DFT results

Calculations on the (101) facet of RhNi<sub>4</sub> (I4/m, no. 87) (9.0 Å film) with DFT-r2SCAN yield a magnetic moment of 0.86 μB per atom.
With rev-vdW-DF2, we obtain for a sheet of TiGeTe6 (C2/m) (1 layer) an electron effective mass of 0.14 electron masses.
With DFT-r2SCAN, we obtain for the (11-20) facet of YGaSe<sub>2</sub> (R-3m, no. 166) (6.0 Å film) a surface energy of 0.78 J/m².
With DFT-PBEsol, we obtain for TiSi<sub>2</sub>C<sub>3</sub> (Imm2, no. 44) an elastic Debye temperature of 731.6 K.
With DFT-r2SCAN, we obtain for BaBiBO<sub>4</sub> (C2/m, no. 12) a computed widest gap near the Fermi level of 3.442 eV and a computed gap between filled and empty levels of 3.442 eV.
With PBEsol+U+SOC, we obtain for NdAgSn (P6<sub>3</sub>mc, no. 186) a computed band gap of 0.00 eV.
With DFT-HSE06, we obtain for Gd<sub>2</sub>CuO<sub>4</sub> (I4/mmm, no. 139) a computed band gap of 0.00 eV. In the lab, Gd2CuO4 (I4/mmm) shows a band gap of 1.41 eV (powder, diffuse reflectance).
Calculations on the (11-20) surface of InGaAl3P5 (R3m) (7.8 Å film) with DFT-r2SCAN yield a surface energy of 0.89 J/m².
With BEEF-vdW, we obtain for Au<sub>2</sub>AgZn (P4/mmm, no. 123) (remark: doubtful: it includes the strain energy of another functional's geometry) a formation energy of -0.10 eV per atom.
With DFT-PBEsol, we obtain for Zn<sub>Si</sub> in Ba<sub>2</sub>PtSi (Amm2, no. 38) (1 in 8) a substitution energy of 0.99 eV.
With DFT-HSE06, we obtain for the (001) facet of Ca<sub>3</sub>FeN<sub>3</sub> (Cmcm, no. 63) (12.4 Å film) (remark: doubtful: it includes the strain energy of another functional's geometry) a surface energy of 0.98 J/m².
Calculations on neutral Pt<sub>Ni</sub> (site 3 of 4) in Fe<sub>6</sub>CoPtNi<sub>4</sub> (Cm, no. 8) (36-atom cell, from the pure elements) with r2SCAN+rVV10 (remark: doubtful: it includes the strain energy of another functional's geometry) yield a formation energy of -0.58 eV.
Calculations on K<sub>3</sub>Ag<sub>3</sub>Os<sub>3</sub>I<sub>2</sub>Cl<sub>16</sub> (P1, no. 1) (far pair) with MACE-MPA-0 (machine-learned potential) yield an interaction energy of the pair (negative for attraction) of -0.037 eV.
With DFT-r2SCAN, we obtain for Cl<sub>Te</sub> in Th3P4-type La<sub>3</sub>Te<sub>4</sub> (1 in 16) a lattice constant a of 9.718 Å, a mean distance from the doped site to its 9 nearest neighbours of 3.579 Å and a change in volume per atom of 0.005 %.
Calculations on the (110) facet of Sr<sub>5</sub>N<sub>2</sub>Se<sub>2</sub> (C2/m, no. 12) (9.2 Å film) with DFT-HSE06 yield a surface energy of 0.53 J/m².
Calculations on the (010) facet of Fr<sub>2</sub>N<sub>2</sub>Br (C2/m, no. 12) (9.9 Å film) with DFT-r2SCAN yield a surface energy of 0.17 J/m².
With PBEsol+DMFT, we obtain for MoIr<sub>8</sub> (I4/mmm, no. 139) a largest lasting moment of a d shell in the paramagnet of 0.051 μB, a largest instantaneous moment of a d shell of 1.747 μB and a mass enhancement of the quasiparticles of 1.007.
With DFT-PBEsol, we obtain for Pb<sub>2</sub>TiSnO<sub>6</sub> (P4/mmm, no. 123) a mean electronic relative permittivity of 7.209, a long-wavelength refractive index (mean over directions) of 2.685 and a birefringence (extraordinary less ordinary index) of 0.030.
With DFT-r2SCAN, we obtain for the (110) facet of OsSi<sub>2</sub> (Cmce, no. 64) (9.5 Å film) a mean distance to the nearest neighbour of 2.425 Å, a distance between the film's outermost nuclei of 8.056 Å and a shortest distance between two atoms of 2.374 Å.
Calculations on neutral v<sub>O</sub> (next to 1 Hf and 2 Ti) in HfTiO<sub>4</sub> (Pnc2, no. 30) (24-atom cell) with DFT-r2SCAN yield a computed widest gap near the Fermi level of 2.896 eV and a computed gap between filled and empty levels of 0.535 eV. Experiment gives HfTiO4 (orthorhombic, Pbcn) an optical gap of 3.42 eV (nanostructure, nanocrystalline sputtered film, allowed indirect transition, optical transmission).
Calculations on TaNb<sub>4</sub>Fe (C2/m, no. 12) with DFT-r2SCAN yield a mean distance from Ta to its 8 nearest neighbours of 2.807 Å and a mean distance from Nb to its 8 nearest neighbours of 2.816 Å.
Calculations on Ta<sub>Y</sub> in YRuSn<sub>3</sub> (I4mm, no. 107) (1 in 5) with DFT-r2SCAN yield a lattice constant a of 4.717 Å, a lattice constant c of 11.09 Å, a mean distance from the doped site to its 17 nearest neighbours of 3.744 Å and a change in volume per atom of 1.342 %.
With DFT-HSE06, we obtain for the (001) facet of Sc<sub>5</sub>Sb<sub>4</sub>Se (Immm, no. 71) (10.1 Å film) a density of states within about 0.2 eV of the Fermi level of 0.278 states/eV per atom.
Calculations on the (010) surface of Ga3PAs2 (Cc) (17.8 Å film) with DFT-HSE06 yield an electron affinity of 3.87 eV.
With DFT-r2SCAN, we obtain for neutral v<sub>Gd</sub> (site 3 of 4) in Ba<sub>3</sub>Gd<sub>4</sub>O<sub>9</sub> (R3, no. 146) (32-atom cell) (remark: doubtful) a net spin moment of the cell of 46 μB and a largest spin moment on one atom of 6.911 μB.
Calculations on the (010) facet of Sr<sub>8</sub>MgIn<sub>2</sub> (Immm, no. 71) (9.6 Å film) with TM (remark: doubtful: it includes the strain energy of another functional's geometry) yield a surface energy of 0.56 J/m².
With WC, we obtain for the (001) surface of SrZn (Pnma) (15.5 Å film) a density of states within about 0.2 eV of the Fermi level of 0.887 states/eV per atom.
Calculations on FeCo<sub>4</sub>Pt<sub>6</sub>Cu (Pmm2, no. 25) with DFT-PBEsol yield a magnetic moment of 1.05 μB per atom.
With rVV10, we obtain for P_Se (site 4 of 4) in W3ReSe8 (Imm2) (substitution level 1/16) a density of states within about 0.4 eV of the Fermi level of 0.234 states/eV per atom.
Calculations on gamma-Nb<sub>4</sub>N<sub>3</sub> with DFT-r2SCAN yield a lattice constant a of 4.395 Å and a lattice constant c of 8.619 Å. Experiment gives Nb4N3 (I4/mmm) a = 4.386, c = 8.683 Å (γ).
With DFT-PBEsol, we obtain for Ta<sub>Nb</sub> in Cr3Si-type Nb<sub>3</sub>Rh (1 in 24) a density of states within about 0.4 eV of the Fermi level of 0.901 states/eV per atom.
Calculations on neutral v<sub>Ni</sub> (site 1 of 4) in La<sub>3</sub>Ni<sub>8</sub>Sn (Cm, no. 8) (36-atom cell, from the pure elements) with DFT (LDA) (remark: doubtful: it includes the strain energy of another functional's geometry) yield a formation energy of -0.49 eV.